Simulation summary

| formula | space group | system | observed | method | result |
|---|---|---|---|---|---|
| orthorhombic AuC2N3 | Cmcm, no. 63 | under biaxial strain of +2.4% in the (001) plane, other dimensions fixed | - | GW (G0W0@PBE) | calculated min. direct gap 4.317 eV |
| trigonal Zr2Sn2PtS10 (zirconium tin platinum sulfide) | P-3m1, no. 164 | - | - | HSE06+D3(BJ) | calculated min. direct gap 1.841 eV; Hill shear modulus 33.06 GPa; VRH-averaged elastic modulus E 80.75 GPa; elastic tensor component C11 165.0 GPa; elastic tensor component C12 39.00 GPa; elastic tensor component C13 15.91 GPa |
| Ga2S2Te | Cc | -3% uniaxial strain along [100] | - | hybrid DFT (HSE06) | calculated min. direct gap 2.642 eV; strain energy 3.806 meV/atom; uniaxial stress σ (positive in tension) -1.605 GPa |
| monoclinic BaTaNbO6 (barium tantalum niobium oxide) | Cm, no. 8 | uniaxial strain ε = +0.75% along [001] | - | DFT (r2SCAN) | calculated min. direct gap 4.218 eV |
| Cu2SnCl6 | R3 | - | - | DD-r2SCANH | calculated min. direct gap 2.805 eV |
| triclinic Cs2Cd3Zr2S8 (cesium cadmium zirconium sulfide) | P-1, no. 2 | - | - | DFT (r2SCAN) | calculated min. direct gap 3.012 eV |
| rhombohedral SrNiF6 (strontium nickel fluoride) | R-3, no. 148 | at the lattice parameters of CaNiF6 | - | hybrid DFT (HSE06) | calculated min. direct gap 4.401 eV |
| monoclinic CaCdH2O2F2 | Pm, no. 6 | - | - | mTASK | calculated min. direct gap 5.978 eV |
| rhombohedral CsRbHCl | R3m, no. 160 | under biaxial strain of +1.6% in the (0001) plane | - | LC-ωPBE | calculated min. direct gap 9.693 eV; strain energy 1.021 meV/atom; average in-plane stress (tensile positive) 0.286 GPa |
| hexagonal MgZnO2 (magnesium zinc oxide) | P63mc, no. 186 | - | MgZnO2 (alloy, P63mc): band gap = 4.5 eV (film) | DSH | calculated min. direct gap 4.842 eV |
| rhombohedral CaMgSe2 (calcium magnesium selenide) | R-3m, no. 166 | - | - | WC | calculated min. direct gap 2.510 eV |
| monoclinic Ga2AsSb | Cm, no. 8 | - | GaAs0.5Sb0.5 (alloy, F-43m): band gap = 0.81 eV | r2SCANh | calculated min. direct gap 0.819 eV |